Calculated properties

We ran r²SCAN+rVV10 on a (100) slab of Au [Fm$\bar{3}$m, #225] and found that its WF is 5.18 eV. In the lab, the (100) surface of Au (Fm-3m) shows a work function of 5.22 eV ((100) face). We ran GGA-PBE on a surface made up of H$_3$CO–Si–O–Si(NH)–H dimer units and found that its destabilisation due to strain and steric congestion is 0.89 eV per dimer and its ionization potential is 3.89 eV. We ran r²SCAN on SnCuNi$_3$Tb [R3m, #160] and found that its formation energy is -0.32 eV atom⁻¹. We ran r²SCAN on a (10$\bar{1}$7) slab of GaCu$_2$Ba [R$\bar{3}$m, #166] and found that its E$_{surf}$ is 0.86 J m-2. When ZnBa$_2$AsN [P2$_1$/m, #11] is calculated with GLLB-SC, the calculated GLLB-SC band gap is 1.72 eV. We ran RPBE on PbK$_4$F$_6$ [R$\bar{3}$c, #167] (compare: mixture) and found that its RPBE equilibrium volume is 23.12 Å^3/atom and its energy of formation E$_f$ at the RPBE level is -2.517 eV atom⁻¹. We ran r²SCAN on ScKCl$_2$F$_2$ [P4/mmm, #123] and found that its bulk modulus B is 47 GPa. We ran r²SCAN on PdMgAs [F$\bar{4}$3m, #216] and found that its formation energy is -0.59 eV atom⁻¹.